Simulation summary

| Crystal | Space group | System | experimental value | Functional | Remark | Result |
|---|---|---|---|---|---|---|
| rhombohedral InLu₃O₆ | R3̄ | wavelength: 193, thickness: 1200, diameter: 40, bias: 3, gap: HSE06, bands: semilocal | - | HSE06, with r2SCAN's spin-orbit correction | - | calculated photodiode band gap 4.81 eV |
| cubic Al₂PtLi(111) surface | Fm3̄m | another cut | - | r2SCAN meta-GGA | - | surface energy γ 1.28 J/m² |
| Mg3BiSb5 | R3m | - | - | HSE06 hybrid DFT | - | calculated bandgap 0.00 eV |
| trigonal ZnTiN₂ (zinc titanium nitride) | P3m1 | (112̄0) slab | - | r2SCAN meta-GGA | - | surface energy γ 1.44 J/m² |
| orthorhombic GaCu₃S₄ | P222₁ | - | - | r2SCAN meta-GGA | - | calculated bandgap 0.00 eV |
| hexagonal ZrI₂ (zirconium(II) iodide) | P6₃/mmc | - | ZrI2 (α (β-MoTe2 type), P21/m): band gap 0.1 eV (approximate, electrical) | DD-r2SCANH with spin-orbit coupling | - | calculated bandgap 0.89 eV |
| orthorhombic potassium metaaluminate(011) surface | - | - | - | r2SCAN+rVV10 | - | surface energy γ 1.34 J/m² |
| rhombohedral Ga₂S₃ (digallium trisulfide) | R3̄m | - | Ga2S3 (Cc): volume 21.34 Å³/atom (294 K, diffraction) | optB86b-vdW | - | volume 19.0 A^3/atom |
| cristobalite-type boron arsenate | - | - | - | r2SCAN meta-GGA | - | electronic dielectric permittivity ε_el (r2SCAN meta-GGA) 2.85 |
| rhombohedral NdB₂C | R3̄m | - | - | phonons alone in r2SCAN, at 300 K | - | electron mean free path λ at 300 K (r2SCAN) 5.6 nm |
| Pd5Te4 | Pmm2 | wavelength: 633, thickness: 10 | - | r2SCAN, for the best-conducting or the mean polarisation | above a zero of ε1 at 3.48 eV that is too damped to count | lowest plasmon energy for the electric field along the most conductive direction or averaged over directions 15.22 eV |
| hexagonal Al₄Ba₄Si₃As | P6̄m2 | - | - | r2SCAN+rVV10 | - | bulk modulus B_0 53 GPa |
| MnP-type NiSi | Pnma | - | bulk modulus 165 GPa (powder, 300 K, synchrotron X-ray diffraction in a diamond anvil cell) | DFT (PBEsol) | - | bulk modulus B_0 185 GPa |
| GaSe3 | P-1 | temperature: 300 | - | derived from AMSET without the carriers' screening of phonons (r2SCAN's bands fitted to HSE06's, with spin-orbit coupling), and from the phonons' Boltzmann equation (r2SCAN+rVV10) | - | ZT_max (p-type, T = 900 K, κ_ph scaled from 300 K) 0.55 |
| orthorhombic Y₂S₃ (diyttrium trisulfide) | Fddd | - | - | TASK | - | TASK-calculated energy separation between the lowest direct gap and the fundamental gap 0.09 eV |
| rhombohedral Co₁₂SrB₆ | R3̄m | - | - | r2SCAN meta-GGA | - | volume 10.0 A^3/atom |